{"formula": "Pt₂AuZn₃ (110)", "sg": "P4/mmm", "case": "6.0 Å thin film", "xc": "r2SCAN meta-GGA", "surface energy [J/m²]": 1.47}
{"formula": "Ta₂VO₆ (010)", "sg": "C2/m", "case": "5.6 Å thin film", "xc": "HSE06 hybrid DFT", "calculated band gap [eV]": 1.71}
{"formula": "Fe₅Co₃Pd₂", "sg": "P4/mmm", "xc": "r2SCAN meta-GGA", "density of states within about 0.2 eV of the Fermi level [states/eV per atom]": 0.523, "spin polarisation near the Fermi level [%]": -53.38, "largest spin moment on one atom [μB]": 3.364}
{"formula": "Cd₂OSe (100)", "sg": "Cmc2₁", "case": "3.7 Å thin film", "xc": "DFT-LDA", "electron affinity [eV]": 4.16}
{"formula": "Mn₃Ge", "sg": "Pm3̄n", "xc": "r2SCAN meta-GGA", "remark": "doubtful", "bulk modulus [GPa]": 87, "observed": "Mn3Ge (hexagonal kagome, antiferromagnetic, P63/mmc): bulk modulus = 65.9 GPa (single crystal, 300 K, resonant ultrasound spectroscopy)"}
{"formula": "Ag₇Al", "sg": "Pmmm", "case": "substitutional Pb on the Ag site (Pb_Ag) (site 3 of 4), on 1 of 28 sublattice sites", "xc": "r2SCAN meta-GGA", "remark": "doubtful", "substitution energy [eV]": 0.65}
{"formula": "Y4Sc3InN8", "sg": "Imm2", "case": "La substituting for Y (site 2 of 4), 1 in 8", "xc": "B3LYP", "remark": "doubtful: the cells may differ in a second way, such as a distortion that only some of them made, so their differences needn't come from the stated change", "calculated widest gap near the Fermi level [eV]": 2.067, "calculated gap between filled and empty levels [eV]": 2.067}
{"formula": "Mg4Ag3Ge", "sg": "R-3m", "case": "neutral Mg vacancy (14-fold site), 32-atom cell, from the pure elements", "xc": "OFR2", "remark": "doubtful: it includes the strain energy of another functional's geometry", "formation energy [eV]": 1.24}